Simulation summary

compound & space group & case & functional & energy of formation [eV per atom] & observed \\
\hline
cristobalite-like GeSe₂ & I-42d & - & HSE06+D3 & -0.3 & GeSe2 (phase not stated): formation enthalpy -93.2 kJ/mol, or -0.322 eV/atom (single crystal, 298.15 K, mean of two discrepant calorimetric methods, uncertainty 12 kJ/mol, fluorine combustion) \\
CuMg₃Sc₄ & P4/mmm & - & vdW-DF-cx & -0.1 & - \\
SnO₅S & C2/c & - & HSE06 & -1.4 & - \\
Sc₂SiO₅ & C2/c & - & r2SCAN & -3.6 & - \\
ordered MgTe₀.₇₅Se₀.₂₅ & P-4m2 & - & r2SCAN & -1.1 & - \\
La₃As₂Te & C2/m & - & r2SCAN & -1.9 & - \\
tetradymite-type Bi₂Te₂Se & - & - & rev-vdW-DF2 & -0.3 & formation enthalpy -101.6 kJ/mol (powder, 298 K, EMF of concentration cells) \\
Pr2MgGe3 & Pnma & - & r2SCAN & -0.8 & - \\
Er5HgTl3 & P63/mcm & - & r2SCAN & -0.5 & - \\
PaZrTc2 & Fm-3m & - & r2SCAN & -0.3 & - \\
high-temperature cubic RbClO₄ & - & - & r2SCAN & -0.7 & RbClO4 (Pnma): formation enthalpy -435 kJ/mol (298 K) \\
Ga₄Ag₄Ca₃ & Immm & no spin & r2SCAN & -0.4 & - \\
cubic ZnRbF₃ & - & - & r2SCAN & -2.8 & - \\
RuTm₆O₁₂ & R-3 & - & r2SCAN & -3.4 & - \\
rock-salt YS & - & - & r2SCAN & -2.3 & - \\
Sn₂CdBeAs₄ & I-4 & - & r2SCAN+rVV10 & -0.2 & - \\